DFT results

As measured, WS2 (R3m) has an electronic permittivity of 6.8 (3R, along c, 77 K, derived from reflectance at 0.83 um, liquid-nitrogen temperature). As measured, WS2 (P63/mmc) has a refractive index of 3.75 (at 1550 nm, in the basal plane, spectroscopic ellipsometry). When 3R-WS2 (R3m) is calculated with PBE+D3(BJ), the wavenumber of the lowest-lying optical phonon at the Brillouin zone centre (negative if imaginary) is 295.9 cm^-1, the average electronic part of the relative permittivity is 11.78 and the static refractive index n(0) averaged over directions is 3.433.
When a 2D sheet of InGaNb<sub>2</sub>S<sub>4</sub>Se<sub>4</sub> (using the ScInNb<sub>2</sub>S<sub>4</sub>Se<sub>4</sub> cell parameters) is calculated with DFT-PBE (remark: doubtful), the valence band maximum below the vacuum level is 5.4 eV.
We ran Stillinger-Weber (force field) on Zn5Se4Te (I-4m2) (+2% biaxial strain in the (100) plane, other dimensions held) and found that its strain energy is 9.636 meV atom⁻¹ and its mean in-plane normal stress in the tension-positive convention is 3.132 GPa.
When rock-salt barium oxide (Fm-3m) (under 4 GPa) is calculated with DFT (r2SCAN), the atomic volume is 21 A^3/atom.
As measured, unstrained GeTe (R3m) has a highest zone-centre phonon of 123 cm⁻¹ (Raman). When α-germanium telluride (R3m) (+3% (0001) biaxial strain, out-of-plane dimension fixed) is calculated with WC (remark: without LO-TO splitting), the maximum zone-center phonon frequency (no LO-TO splitting) is 110 cm^-1.
When Y<sub>6</sub>ScGaN<sub>8</sub> (C2/m) is calculated with PET-OMat-S+D3(BJ) (machine-learned potential), the Hill-averaged shear modulus G<sub>H</sub> is 103.2 GPa, the Young's modulus (Voigt–Reuss–Hill average) is 256.3 GPa, the VRH Poisson's ratio is 0.242, the longitudinal wave speed c<sub>L</sub> in a polycrystal is 7.184 km s⁻¹, the aggregate shear-wave velocity V<sub>S</sub> is 4.189 km s⁻¹ and the Θ<sub>D</sub> (elastic) is 582.1 K.
We ran DFT (LDA) on HfZrN<sub>2</sub> (P-6m2) and found that its N(E) within ~0.2 eV of E<sub>F</sub> is 0.258 states/eV per atom.
We ran DFT (r2SCAN) on Sn4S5SeTe2 (Cm) (remark: doubtful: the average over energy may be far from the value at the Fermi level itself, and can even change the other way) and found that its N(E) within ~0.4 eV of E<sub>F</sub> is 0.151 states/eV per atom.
Experiment gives Nb3Si (Pm-3m) at ambient pressure a volume of 18.79 Å³/atom (diffraction). When Cr3Si-type Nb<sub>3</sub>Si (under 6 GPa) is calculated with DFT-PBE, the atomic volume is 16 A^3/atom.
In the lab, Sn (diamond cubic (alpha-Sn), Fd-3m) shows a highest zone-centre phonon of 198 cm⁻¹ (film, 300 K, Raman spectroscopy). When gray tin (tin) is calculated with WC (remark: without LO-TO splitting), the maximum zone-center phonon frequency (no LO-TO splitting) is 183 cm^-1.
When HfNiSi (F-43m) (-1.5% (001) biaxial strain) is calculated with PW91, the calculated smallest direct gap is 1.092 eV.
Experimentally, unstrained SiC (P63mc) has a volume of 10.34 Å³/atom (diffraction). We ran Tersoff (force field) on wurtzite silicon carbide (ε_[0001] = -1%, uniaxial) and found that its atomic volume is 10 A^3/atom.
We ran DFT-PBE on BaSrIn<sub>6</sub> (Fm-3m) and found that its E<sub>form</sub> is -0.3 eV atom⁻¹.
We ran DFT-PBEsol on BaSnZr<sub>2</sub>O<sub>6</sub> (Pmm2) and found that its Θ<sub>D</sub> (elastic) is 442.7 K.
When GaAlPBi (Pmm2) is calculated with PET-OMat-S (machine-learned potential), the E<sub>form</sub> is -0.1 eV atom⁻¹.
Experiment gives MnPS3 (C2/m) an ordered moment of 4.43 μB (monoclinic layered, antiferromagnetic, for Mn, neutron powder diffraction). We ran DFT (LDA) on MnPS3 (C2/m) and found that its max. atomic spin moment m<sub>s</sub> is 1.867 μ_B.
In the lab, GeSe (Pnma) shows a volume of 22.57 Å³/atom (diffraction). When rock-salt germanium selenide (Fm-3m) is calculated with DFT-PBEsol, the atomic volume is 22 A^3/atom.
We ran PBE+D3(BJ) on MgZnSn<sub>2</sub>O<sub>6</sub> (R3) and found that its wavenumber of the lowest-lying optical phonon at the Brillouin zone centre (negative if imaginary) is 122.4 cm^-1.
When Cd<sub>3</sub>S<sub>2</sub>Te (P3m1) is calculated with SevenNet-0 (machine-learned potential), the atomic volume is 29 A^3/atom.
When LiZn<sub>7</sub> (P-6m2) is calculated with MACE-MPA-0 (machine-learned potential), the Hill-averaged shear modulus G<sub>H</sub> is 17.60 GPa, the Young's modulus (Voigt–Reuss–Hill average) is 47.92 GPa, the second-order elastic constant C<sub>11</sub> is 75.53 GPa, the second-order elastic constant C<sub>12</sub> is 47.76 GPa, the second-order elastic constant C<sub>13</sub> is 48.39 GPa and the second-order elastic constant C<sub>33</sub> is 78.47 GPa.
We ran DFT-PBE on Ba<sub>2</sub>SrTi<sub>3</sub>O<sub>9</sub> (P4mm) (-2.4% (001) biaxial strain) and found that its atomic volume is 13 A^3/atom.
When CdHgSeTe (P3m1) (+4.5% shear strain between [0001] and [11-20]) is calculated with LAK, the calculated band gap is 0.0 eV.
We ran DFT (r2SCAN) on Sc<sub>4</sub>InN<sub>5</sub> (R-3m) and found that its orientationally averaged effective hole mass (harmonic average) is 0.400 m₀.
Experimentally, Na2SO4 (Fddd) has a = 5.868, b = 9.829, c = 12.302 Å (diffraction, on the paper's own axes). Experimentally, unstrained Na2SO4 (Fddd) has a density of 2.66 g/cm³ (298 K). When thenardite (Na2SO4) (Fddd) (+1.5% biaxial strain in the (001) plane) is calculated with DFT-PBEsol, the unit-cell parameter a is 5.967 Å, the lattice parameter b is 9.944 Å, the c is 12.26 Å, the density ρ is 2.593 g/cm3, the average nearest-neighbour interatomic distance is 1.733 Å and the minimum first-shell coordination distance d<sub>min</sub> of O is 1.496 Å.